Simulation summary

cubic AlW3 (Fm-3m), (210) facet / r²SCAN / WF 4.09 eV
MgBe2Cl6 (Pna21) / HSE06 / calculated minimum vertical gap between the valence and conduction bands 6.70 eV / mass density 2.21 g/cm³
tetragonal Ti4ScC5 (I4/m), spin-orbit: if heavy / r²SCAN / ωln 48.6 meV / λ × mean-squared phonon energy from r2SCAN (SOC correction included, if any) 864 meV²
hexagonal GeSe (germanium selenide) (P63mc), wavelength: 248 / HSE06 with independent particles / optical absorption coefficient at 248 nm (HSE06 bands) 80.20 per μm / ion-clamped IPA dielectric constant computed on HSE06 bands 5.84
rhombohedral NdAlO3 (neodymium aluminate) (R-3c), (10-14) facet / r²SCAN+rVV10 (remark: 4f levels left out) / IP 6.70 eV
HgVO3 (P-1), (011) surface / r²SCAN / surface energy γ 0.25 J m-2
(NO)(BF4) (P212121), (011) surface / r²SCAN+D3 / surface energy γ 0.24 J m-2
fluorite-type Ga2Pt (Fm-3m) / r²SCAN / ΔEf -0.63 eV/atom
tetragonal Al5MgSc2 (P4/mmm), spin-orbit: if heavy / r²SCAN / electrical resistivity of a square nanowire 8 nm wide at room temperature (r2SCAN, with any SOC correction) 24.2 uOhm cm / ρph(300 K) × density 23.9 μΩ cm g/cm³
NaSiN (R3m) / HSE06+D3 / calculated bandgap 2.30 eV
cubic SnAgSc (F-43m) / SCAN / ΔEf -0.58 eV/atom
spinel ZnGa2O4 (Fd-3m) / HSE06 / smallest HSE06 direct gap between the first and second conduction bands near the band edge (up to 5 eV) 3.56 eV
orthorhombic K2Cs2O (Cmcm), wavelength: 633, thickness: 10 / r²SCAN / a* 7 / colour coordinate b* 27 / C* 28 / planar-surface αs 66 % / daylight transmittance at a film thickness of 10 nm 83 % / photon-energy span of the hyperbolic band 0.00 eV
Bi5Sb3S12 (R3) / HSE06 / calculated bandgap 2.40 eV
orthorhombic Zr3MgO (Cmcm) / r²SCAN / volume per atom 18.5 A^3/atom
orthorhombic CuSiB6 (Cmce) / HSE06 / volume per atom 8.9 A^3/atom
TmSiO (P63mc) / r²SCAN / mass density 7.18 g/cm³ / ΔE vs. competing phases 35 meV per atom
rhombohedral YLiS2 (R-3m) / r²SCAN / ΔEf -2.12 eV/atom
triclinic ordered Cs2Te1.5S1.5 (P1), start: r²SCAN / G0W0@r²SCAN / minimum over k of Ec(k) − Ev(k) in r2SCAN-based G0W0 2.29 eV / difference between the direct and fundamental band gaps (G0W0 from r2SCAN) 0.00 eV
tetragonal SnPd6Mg3 (P4/mmm) / GGA-PBEsol / bulk modulus B 130 GPa
monoclinic Mo2Ti2C3 (C2/m), spin-orbit: if heavy / linear response in r²SCAN / EPC constant λ 0.35
monoclinic P2O3 (phosphorus trioxide) (P21/c) / r²SCAN+rVV10 / volume per atom 14.3 A^3/atom; vs lab value: P2O3 (P21/m): volume 16.60 Å³/atom (diffraction)
La4BiHO3Te (Pmm2) / HSE06 / calculated minimum vertical gap between the valence and conduction bands 0.27 eV / mass density 7.05 g/cm³ / ΔE vs. competing phases 22 meV per atom
rhombohedral BiSbTe3 (R3m), temperature: 600, bands: hse06, carriers: holes, doping: 19 / r²SCAN's bands fitted to HSE06's (with spin-orbit coupling) / HSE06+SOC band gap of the bands used 0.06 eV